DFT results

PBEsol gives indium tungsten oxide (In6WO12) (R-3) (biaxial ε∥ = -1.5%, (0001) plane) (remark: without LO-TO splitting) a top optical phonon of 804 cm⁻¹.
PBEsol gives BaAu2SiO3Se (P1) (remark: without LO-TO splitting) a top optical phonon of 872 cm⁻¹.
r2SCAN gives ordered Al0.75Ga0.25Sb (P-43m) a highest zone-centre vibration of the computed cell of 333.1 cm⁻¹ and an energy of mixing from GaSb and AlSb in the F-43m structure of 3.029 meV/atom.
LDA predicts that scandium molybdenum carbide (ScMoC2) (P6_3/mmc) (remark: doubtful: it includes the strain energy of another functional's geometry) has an energy of formation of -0.47 eV per atom.
PBEsol predicts that LaTi2Rh2 (Fmmm) (remark: doubtful: it relaxed to a cell whose proportions differ from the given one's by over 8%) has a calculated band gap of 0.00 eV.
LMBJ gives LaIn2BiTeS3 (Pm) (remark: doubtful) a hole mass (harmonic mean over directions) of 0.162 m_e.
HSE06 gives hafnium vanadium phosphide (HfVP) (P-62m) a net moment of 0.49 μB per atom.
HSE06 gives zinc molybdate (P2_1/c) a volume of 26.2 Å³ per atom. In experiments on ZnMoO4 (P-1), the volume is 14.27 Å³/atom (diffraction).
optPBE-vdW predicts that zirconium tin platinum telluride (ZrSnPtTe6) (Cm) has a density of states within about 0.2 eV of the Fermi level of 0.292 states/eV per atom.
PBEsol predicts that BeCdZnTe2Se (C2) (remark: doubtful) has a mean electronic relative permittivity of 8.203 and a long-wavelength refractive index (mean over directions) of 2.864.
SOGGA predicts that intermetallic Y3Ag2 (Cmmm) has a calculated band gap of 0.00 eV.
optB88-vdW predicts that TaWCN (Pmn2_1) (remark: doubtful: it includes the strain energy of another functional's geometry) has an energy of formation of -0.53 eV per atom.
r2SCAN gives L12 TiPd3 a lowest optical phonon at the zone centre (negative if imaginary) of 138.1 cm⁻¹.
PBEsol+SOC gives lanthanum manganese nitride (La3MnN) (P4/mmm) (remark: doubtful) a net moment of 0.51 μB per atom.
PBEsol predicts that BaMgOPo (P6_3mc) has an energy of formation of -1.79 eV per atom.
OFR2 predicts that ordered CsMg0.5Zn0.5As0.75P0.25 (Fmm2) (remark: doubtful: it includes the strain energy of another functional's geometry) has an energy of formation of -0.61 eV per atom.
HSE06+D3 gives InBr2Cl (C2) a volume of 31.0 Å³ per atom.
LDA predicts that β1-Cu3Al (Fm-3m) has a density of states within about 0.2 eV of the Fermi level of 0.266 states/eV per atom and a mean Fermi velocity of 11.83 10⁵ m/s.
r2SCAN predicts that In3Ga3Sb2P4 (Cm) (biaxial ε∥ = -1.6%, (001) plane) has a lattice constant a of 15.34 Å, a lattice constant b of 4.086 Å, a lattice constant c of 9.945 Å, a density of 5.090 g/cm³, a mean distance to the nearest neighbour of 2.458 Å and a shortest distance from Sb to its first shell of neighbours of 2.586 Å.
PET-OMat-S (machine-learned potential) gives gallium carbide (Ga4C3) (R-3m) (biaxial ε∥ = +1.6%, (0001) plane) a lowest optical phonon at the zone centre (negative if imaginary) of 85.32 cm⁻¹.
SevenNet-0 (machine-learned potential) gives copper mercury indium selenide (CuHg2InSe4) (I-4) (biaxial ε∥ = +0.5%, (001) plane) an energy relative to the unstrained cell of 0.161 meV/atom and a mean in-plane stress, positive in tension of 0.184 GPa.
HSE06 predicts that Mg2V4CN (P-3m1) (remark: without LO-TO splitting) has a top optical phonon of 706 cm⁻¹.
PBEsol gives ordered Mg0.25Cd0.75S0.5Se0.5 (R3m) (pressure: 6 GPa) (remark: without LO-TO splitting) a top optical phonon of 362 cm⁻¹.
r2SCAN gives intermetallic LiVCoAl (F-43m) a volume of 11.7 Å³ per atom.
r2SCAN+D3(BJ)-ATM predicts that Sc6O (P-31m) (-4.5% uniaxial strain along [0001]) has a calculated band gap of 0.00 eV.
HSE06 predicts that calcium manganese oxide (Ca2MnO3) (Immm) has an energy of formation of -2.51 eV per atom.
HSE06 gives ordered Sr2Zn0.5Mg0.5 (P4/mmm) a density of states within about 0.2 eV of the Fermi level of 0.770 states/eV per atom, a shear modulus (Hill average) of 10.13 GPa, a Young's modulus (Hill average) of 25.24 GPa, an elastic constant C11 of 29.80 GPa, an elastic constant C12 of 8.73 GPa and an elastic constant C13 of 12.28 GPa.
r2SCAN predicts that intermetallic Sr2PtZn (Amm2) has a volume of 28.6 Å³ per atom.
r2SCAN predicts that nickel(II) telluride (R3m) has a density of 8.085 g/cm³, a mean distance to the nearest neighbour of 2.547 Å, a lattice constant a of 10.48 Å, a lattice constant c of 3.623 Å and a mean distance from the Ni site to its 7 nearest neighbours of 2.582 Å. In the lab, NiTe (imgreite, P63/mmc) shows a density of 8.47 g/cm³ (calculated from X-ray cell).
r2SCAN+SOC predicts that TiPt2Se4Te2 (P-3m1) has a net moment of 0.02 μB per atom.
HSE06 gives intermetallic V9TiRe2 (Cmmm) an energy of formation of -0.20 eV per atom.
MACE-MPA-0 (machine-learned potential) predicts that BaMgTl2Cl6 (R-3) has a shear modulus (Hill average) of 7.80 GPa, a Young's modulus (Hill average) of 20.59 GPa, an elastic constant C11 of 31.87 GPa, an elastic constant C12 of 16.04 GPa, an elastic constant C13 of 12.77 GPa and an elastic constant C33 of 25.83 GPa.